Calculated properties

| compound | symmetry | case | observed | method | result |
|---|---|---|---|---|---|
| CsVO3 | Pbcm | on the r2SCAN structure | optical gap 3.4 eV (absorption edge, approximate) | HSE06 with spin-orbit coupling | calculated band gap 4.71 eV |
| Bi4Ge3O12 | I-43d | - | band gap 4.1 eV (eulytite, 298 K, approximate value) | DFT (PBEsol) | calculated band gap 3.56 eV |
| RbPb₂Cl₅ | P2₁/c, no. 14 | geometry optimized at the r²SCAN+rVV10 level | band gap 4.83 eV (monoclinic) | B3LYP | calculated band gap 4.99 eV |
| BaHo₂ZnO₅ | Pnma, no. 62 | - | a = 7.071, b = 12.342, c = 5.712 Å (orthorhombic green phase (BaY2CuO5 type), (Pbnm setting, x-ray powder Rietveld refinement, on the paper's own axes) | r²SCAN+rVV10 | lattice parameter a 12.225 Å; unit-cell parameter b 5.664 Å; c-axis lattice parameter 6.994 Å |